Calculated properties

r2SCAN+rVV10 gives triclinic Ta5Si3As [P-1] a V/N of 16.0 A^3/atom.

r2SCAN meta-GGA predicts that ZnSO4·H2O [C2/c] has a V/N of 9.8 A^3/atom. Measurements on it find a volume of 9.83 Å³/atom (diffraction).

r2SCAN meta-GGA predicts that monoclinic ordered Mg0.5Zn0.5O [C2/m] has a V/N of 9.5 A^3/atom.

r2SCAN+rVV10 gives chalcopyrite CuInTe2 a V/N of 29.8 A^3/atom. Experimentally, it has a volume of 29.33 Å³/atom (diffraction).

r2SCAN meta-GGA predicts that hexagonal Sc2CSe [P6_3/mmc] has a V/N of 16.4 A^3/atom.

r2SCAN meta-GGA gives orthorhombic YPdAl2 intermetallic [Cmcm] a V/N of 19.0 A^3/atom.

r2SCAN+rVV10 predicts that tetragonal calcium ruthenium silicide CaRuSi [P4/nmm] has a V/N of 19.8 A^3/atom.

r2SCAN meta-GGA gives triclinic tin molybdenum oxide SnMoO5 [P-1] a V/N of 11.9 A^3/atom.

HSE06+D3 predicts that rhombohedral Rb2Ca2Mg3(CO3)6 [R-3] has a V/N of 11.4 A^3/atom.

r2SCAN meta-GGA gives LaAuAl4Ge2 [R-3m] a V/N of 20.8 A^3/atom.

r2SCAN meta-GGA gives MgGa2O4 [R3m] a V/N of 10.3 A^3/atom.

r2SCAN meta-GGA predicts that rhombohedral scandium gallium oxide ScGa3O6 [R3] has a V/N of 10.1 A^3/atom.

r2SCAN+rVV10 predicts that monoclinic lithium tin sulfide Li2SnS3 [C2/m] has a V/N of 18.0 A^3/atom. Experimentally, Li2SnS3 (C2/c) has a volume of 18.06 Å³/atom (296 K, diffraction).

r2SCAN meta-GGA predicts that NdPt2Ge2 [P4/nmm] has a V/N of 19.0 A^3/atom.

rev-vdW-DF2 gives monoclinic BaTeI [C2/m] a V/N of 39.3 A^3/atom.

r2SCAN+rVV10 gives Er2Se2S [Immm] a V/N of 26.5 A^3/atom.

HSE06+D3 gives WSI [F-43m] a V/N of 21.8 A^3/atom.

r2SCAN+D4 predicts that monoclinic Li2P2S6 [C2/m] has a V/N of 20.5 A^3/atom. Experiment gives Li2P2S6 (C2/m) a volume of 20.67 Å³/atom (diffraction).

r2SCAN+rVV10 gives orthorhombic Ag3Te2S [Cmcm] a V/N of 26.4 A^3/atom.

r2SCAN meta-GGA predicts that zinc-blende CaS has a V/N of 31.0 A^3/atom. Measurements on CaS (Fm-3m) find a volume of 23.03 Å³/atom (diffraction).

r2SCAN+rVV10 gives trigonal Nb3TeCl7 [P3m1] a V/N of 24.8 A^3/atom.

rev-vdW-DF2 predicts that Cs2BaKrO2 [R-3m] has a V/N of 30.7 A^3/atom.

r2SCAN meta-GGA predicts that LaPd2Tl [Fm-3m] has a V/N of 21.7 A^3/atom.

r2SCAN meta-GGA gives orthorhombic lithium vanadium oxide Li3VO4 [Pmn2_1] a V/N of 10.5 A^3/atom. Experiment gives Li3VO4 (Pmn21) a volume of 10.65 Å³/atom (diffraction).